Calculated properties

[HSE] Hf2MoSe6 (space group C2/m): magnetic moment = 0.22 μB/atom
[rVV10] TiBrI2 (space group Ama2) (remark: doubtful: the k-mesh, or the interpolation on it, may be too coarse): magnetic moment = 0.04 μB/atom
[LAK] La2NiSnO6 (space group P4/mmm), at 3 GPa: magnetic moment = 0.20 μB/atom
[HSE] UAl2 (space group Fd-3m): magnetic moment = 1.08 μB/atom
[LDA] CoMn2Ge (space group No. 123), +1.5% isotropic strain within the (001) plane: magnetic moment = 1.43 μB/atom [experimental value: unstrained CoMn2Ge (F-43m): saturation moment per atom = 0.7475 μB (polycrystal, 5 K, SQUID)]
[HSE] double perovskite OsCuBa2O6, -4.5% isotropic strain within the (001) plane (remark: doubtful: the run may have ended in a false, metastable or unconverged electronic or spin state): magnetic moment = 0.10 μB/atom
[GGA-PBEsol] CoSmGe (space group No. 129): magnetic moment = 2.03 μB/atom
[r²SCAN] perovskite lutetium nickelate (space group No. 62): magnetic moment = 0.20 μB/atom
[LDA] CoAgRu (space group No. 156): magnetic moment = 0.47 μB/atom
[GGA-PBEsol] NiFe3Si4 (space group No. 146), P = 5 GPa: magnetic moment = 0.25 μB/atom
[HSE] Sb2CrO2S3 (space group No. 139), (001)-layered antiferromagnetic order: magnetic moment = 0.00 μB/atom
[r²SCAN] Ni3Co4Ag (space group No. 156): magnetic moment = 1.16 μB/atom